DFT results

* CdPtH6 (space group R-3, No. 148), under 3 GPa pressure: PET-OMAD-S (machine-learned potential) atomic volume 8.4 Å³/atom
* MgZnO2 (space group Fd-3m, No. 227): r2SCAN meta-GGA atomic volume 9.5 Å³/atom
* LaIr3Si2 (space group P6/mmm), at 5 GPa: GGA-PBEsol atomic volume 16.2 Å³/atom
* scandium orthoniobate (space group Cmc21, No. 36): GGA-PBE atomic volume 13.1 Å³/atom
* TaVO5 (space group Pm, No. 6), under 15 GPa pressure: GGA-PBE atomic volume 11.1 Å³/atom [experiment: TaVO5 (Pnma) at ambient pressure: volume = 16.19 Å³/atom (diffraction)]
* Ge3Sn (space group C2/m): GGA-PBE atomic volume 26.9 Å³/atom
* In3GaAs4 (space group R3m, No. 160), biaxial ε∥ = -0.8%, (0001) plane: MACE-MPA-0 (machine-learned potential) atomic volume 28.0 Å³/atom
* Cu2AuIn (space group F-43m, No. 216), under 16 GPa pressure: PBEsol+D3(BJ) atomic volume 13.6 Å³/atom
* ZnAl2SnO6 (space group P-3m1), -1% biaxial strain in the (0001) plane: SevenNet-l3i5+D3(BJ) (machine-learned potential) atomic volume 11.1 Å³/atom
* delafossite silver gallate (space group R-3m, No. 166): DFT-LDA atomic volume 11.7 Å³/atom [experiment: AgGaO2 (Pna21): volume = 13.59 Å³/atom (293 K, diffraction)]
* HgZnSSe (space group P3m1, No. 156), biaxial ε∥ = -3%, (0001) plane: SevenNet-0 (machine-learned potential) atomic volume 24.3 Å³/atom
* MoPAs (space group Cmc21, No. 36), uniaxial strain ε = +2.4% along [100]: PET-OMAD-S (machine-learned potential) atomic volume 15.6 Å³/atom